First-principles data

Task: estimate the r²SCAN+rVV10 result for Ta3VS10 [#8] (remark: doubtful: it includes the strain energy of another functional's geometry).
Answer: formation energy -0.69 eV/atom

Task: estimate the PBEsol result for NiAs-type MoN [#194] (biaxially strained by -1.6% in the (10-10) plane).
Answer: atomic volume 9.6 A^3/atom
In the lab, unstrained MoN (P63mc) shows a volume of 10.01 Å³/atom (diffraction).

Q: What does BLYP give for auricupride (AuCu3) (biaxially strained by +1.6% in the (001) plane) (remark: doubtful)?
A: The average band velocity magnitude at E_F is 8.895 10⁵ m/s.

Task: estimate the LDA result for gamma-TiAl (+2.4% biaxial strain in (100), no Poisson relaxation).
Answer: wavenumber of the lowest-lying optical phonon at the Brillouin zone centre (negative if imaginary) 248.6 cm⁻¹

Task: estimate the rSCAN result for Pb2HfSnO6 [P4mm].
Answer: formation energy -2.29 eV/atom

Q: What does LDA give for BaAgTeF [#129]?
A: The ε(0) is 13.5.

Task: estimate the PBE+D3(BJ) result for SnCdO2 [#99] (P = 4.5 GPa) (remark: doubtful: the gap is so narrow that the bands may be inverted).
Answer: hole effective mass (harmonic mean over directions) 0.463 m₀

Q: What does PBE+D3(BJ) give for TaW2MoS8 [#25] (+0.8% [100] uniaxial strain)?
A: The atomic volume is 17.7 A^3/atom.

Task: estimate the SevenNet-l3i5 (machine-learned potential) result for ZrSnTe4 [#115].
Answer: atomic volume 32.5 A^3/atom

Q: What does PBEsol give for Nb3Ag [Pm-3m]?
A: The density is 9.288 g/cm3, the ⟨d_NN⟩ is 2.902 Å, the a is 4.104 Å and the mean bond length between the Nb site and its 12 nearest neighbours is 2.902 Å.

Task: estimate the PBE result for TiNbGe2 [Amm2] (+0.75% biaxial strain in the (100) plane).
Answer: atomic volume 16.9 A^3/atom

Q: What does PBEsol give for CaCl2-type CaBr2 [#58] (biaxially strained by -2.4% in the (100) plane)?
A: The a is 6.684 Å, the b is 6.686 Å, the c-axis length is 4.201 Å, the density is 3.536 g/cm3, the ⟨d_NN⟩ is 2.852 Å and the shortest bond length from Ca to its first coordination sphere is 2.852 Å.
Experimentally, CaBr2 (Pnnm) has a = 6.584, b = 6.871, c = 4.342 Å (diffraction, on the paper's own axes). Experimentally, unstrained CaBr2 (Pnnm) has a density of 3.35 g/cm³ (298 K).